First-principles data

At the r2SCAN level, CoHfInTi (P4mm) (-2% uniaxial strain along [110]) shows a net magnetization of 0.36 Bohr magnetons per atom.
According to r2SCAN, defect chalcopyrite Ga$_{2}$MnSe$_{4}$ (spins up-down-up-down) has a net magnetization of 0.00 Bohr magnetons per atom.
According to PBEsol, Fe$_{3}$Sn (P6$_{3}$/mmc) has a net magnetization of 1.64 Bohr magnetons per atom. Experimentally, it has a net moment of 1.7 μB/atom (at 2 K, by SQUID magnetometry, on a single crystal).
At the r2SCAN level, CoCu$_{5}$ (Cmmm) (at 5 GPa) shows a net magnetization of 0.29 Bohr magnetons per atom.
At the PBEsol level, Fe3Co3Pt2Ni2 (Pm) shows a net magnetization of 1.55 Bohr magnetons per atom.
At the PBEsol level, AmF$_{2}$O$_{2}$Rb (R-3m) (+1.5% biaxial strain in the (11-20) plane) shows a net magnetization of 0.67 Bohr magnetons per atom.
According to HSE06, LaCr4Se8 (R-3m) (spins alternating (10-10) planes) has a net magnetization of 0.03 Bohr magnetons per atom.
At the LDA (VWN) level, spinel Cr$_{2}$CuTe$_{4}$ (spins parallel) shows a net magnetization of 0.76 Bohr magnetons per atom. When Cr2CuTe4 (Fd-3m) is measured, the saturation moment per atom is 0.71 μB (approximate value).
According to HSE06, CaMnSb$_{2}$ (P4/nmm) (+1.5% biaxial strain in the (001) plane) has a net magnetization of 0.00 Bohr magnetons per atom.
According to HISS, CoFe$_{5}$Rh$_{2}$ (I4/mmm) (-2.25% biaxial strain in the (001) plane, other dimensions held) has a net magnetization of 2.39 Bohr magnetons per atom.
At the PBEsol level, Al$_{4}$CoGd (Cmcm) shows a net magnetization of 1.17 Bohr magnetons per atom.
At the LDA+SOC level, MnPPd (Pmmn) (spins up-up-down-down) shows a net magnetization of 0.00 Bohr magnetons per atom.
According to PBEsol, AlCo$_{4}$GeTi$_{2}$ (P4/mmm) has a net magnetization of 0.25 Bohr magnetons per atom.
According to HSE06, ZnMnO3 (Cmcm) has a net magnetization of 0.60 Bohr magnetons per atom.
At the r2SCAN level, Al$_{3}$Fe$_{8}$ (R-3m) (spins ferromagnetic) shows a net magnetization of 1.76 Bohr magnetons per atom.
According to r2SCAN, AgNiO$_{2}$ (C2/c) has a net magnetization of 0.25 Bohr magnetons per atom.